First-principles data

Al2NiLi (No. 225); WC; lowest Γ-point phonon frequency excluding acoustic modes (imaginary reported as negative): 217.1 cm⁻¹
perovskite TiEuO3 (No. 221); GGA-PBE (remark: doubtful); density of electronic states g(E) within roughly 0.2 eV on either side of the Fermi level: 0.233 states/eV per atom; spin polarization near the Fermi level: 66.00 %
AlTaO4 (P2/c); LDA (remark: doubtful: it includes the strain energy of another functional's geometry); formation enthalpy: -3.30 eV atom⁻¹
Zn2STe (P3m1), at 0.5 GPa; GGA-PBE; a-axis length: 4.099 Å; c-axis lattice parameter: 6.736 Å; crystallographic density Dx: 4.921 g/cm^3; average nearest-neighbour interatomic distance: 2.436 Å; shortest S–X distance (X in the first shell): 2.346 Å; distance from S to its farthest first-shell neighbor: 2.458 Å
ordered ScIn0.5Ga0.5Se3 (No. 164); GGA-PBE; volume per atom: 26.7 A^3/atom
ordered Sn0.5Si0.5C (No. 115); LDA (remark: without LO-TO splitting); ω_max(Γ): 723 cm⁻¹
Mg2SSe (R3m); PBE+D3(BJ); volume per atom: 24.0 A^3/atom
InS (P63mc); PET-MAD-S 1.6 (machine-learned potential); formation enthalpy: -0.41 eV atom⁻¹; vs lab value: InS (Pnnm): formation enthalpy -32 kcal/mol, or -0.694 eV/atom (298 K)
CdZn2SeTe2 (Cm); PBEsol+D3(BJ); calculated electronic band gap: 0.62 eV
ReAl (P4/mmm), on the lattice of MnAl; GGA-PBE; average nearest-neighbour interatomic distance: 2.615 Å; average Re-site bond length (12 nearest neighbors): 2.660 Å
Mn2PI (No. 166); MACE-MPA-0 (machine-learned potential); volume per atom: 20.2 A^3/atom
ordered In0.4Ga0.2Al0.4Sb (No. 160); PET-MAD-S 1.6 (machine-learned potential); Voigt–Reuss–Hill shear modulus: 23.63 GPa; VRH-averaged elastic modulus E: 60.59 GPa; elastic modulus C11: 81.83 GPa; elastic modulus C12: 30.55 GPa; elastic modulus C13: 25.61 GPa; elastic modulus C33: 90.16 GPa
HgCd2F6 (No. 71), -2% biaxial strain in the (100) plane; LDA; elastic strain energy: 4.603 meV atom⁻¹; average in-plane normal stress (+ tensile, − compressive): -2.872 GPa
NbTi4HfC6 (No. 156); GGA-PBEsol; formation enthalpy: -0.88 eV atom⁻¹
MgZnO2 (P3m1), P3m1 order with 50% unlike pairs; SevenNet-l3i5 (machine-learned potential); E_rel (reference: P3m1 ordering, 17% unlike pairs): -5.284 meV atom⁻¹
InGa2N3 (Cm), -1.5% biaxial strain in the (001) plane; PET-OMat-S (machine-learned potential); elastic strain energy: 6.155 meV atom⁻¹; average in-plane normal stress (+ tensile, − compressive): -5.098 GPa
La2TiO5 (Pnma), -1% biaxial strain in the (010) plane; r²SCAN; volume per atom: 15.3 A^3/atom; vs lab value: unstrained La2TiO5 (Pnma): volume 15.47 Å³/atom (diffraction)
CuLi2Sb (No. 225); GGA-PBE; volume per atom: 16.1 A^3/atom
YInN2 (R-3m); GW (G0W0@PBE); calculated electronic band gap: 2.33 eV
NbNaSe2 (No. 194), +1.2% biaxial strain in the (0001) plane; LDA; conduction-band effective mass: 0.53 m0
Ga4CoY (No. 63); GGA-PBE; formation enthalpy: -0.50 eV atom⁻¹
SrFe2ZrO6 (P4/mmm), at 9 GPa; LDA; volumetric change: -3.680 %
Sn2LaNaO6 (No. 225); HSE06; calculated minimum direct band gap: 3.494 eV
LiBPbO4 (No. 82); r²SCAN; conduction-band effective mass: 0.63 m0